Calculated properties

- BiSbSe₃, two-dimensional (2D) nanosheet: DFT-HSE06 (remark: doubtful) E_vac − E_VBM 6.06 eV
- Hg₄SSe₃ (P3m1, No. 156): AM05 formation energy per atom -0.29 eV atom⁻¹
- TaVO5 (Pm): DFT-PBEsol (remark: doubtful) electron band mass 1.05 m0
- Cs₂Zn₃N₂O (P6/mmm, No. 191): MACE-MPA-0 (machine-learned potential) mean atomic volume 29.3 A^3/atom
- Sr2TiSnO6 (Fm-3m), -1% biaxial strain in the (001) plane: PET-MAD-S 1.6 (machine-learned potential) total energy per atom referenced to zero strain 3.016 meV per atom, avg. in-plane stress (+ = tension) -3.861 GPa
- Ti₄IrCu₃ (P4/mmm, No. 123): MACE-MPA-0 (machine-learned potential) lowest optical-branch frequency at the BZ center (negative for an imaginary mode) -75.42 cm-1
- Ge₁₁Sn (Cm, No. 8): DFT-PBE calculated density 5.088 g/cm3, average distance from each atom to its closest neighbor 2.507 angstrom, lattice parameter a 21.45 angstrom, b lattice parameter 4.136 angstrom, cell parameter along the c axis 7.164 angstrom, β angle of the conventional unit cell 109.5 degrees
- Li₆CuVF₁₂ (R3̄, No. 148): DFT-r2SCAN net magnetization 0.05 μB per atom
- MnZn₃ (P4/mmm, No. 123), +0.8% biaxial strain in the (001) plane: PET-OMat-S (machine-learned potential) mean atomic volume 13.0 A^3/atom; vs expt.: unstrained MnZn3 (Pm-3m): volume 14.38 Å³/atom (diffraction)
- Cu₂ZnSnO₄ (P3̄m1, No. 164), +1.5% biaxial strain in the (0001) plane: DFT-PBEsol ε_⊥ (normal to the (0001) plane) -1.030 %
- FeSe (P6₃/mmc, No. 194), spins ferromagnetic: DFT-PBEsol calculated band gap 0.00 eV
- Ti₃Hf₂W₃Si₈ (Pmm2, No. 25): PET-OMat-S (machine-learned potential) formation energy per atom -0.29 eV atom⁻¹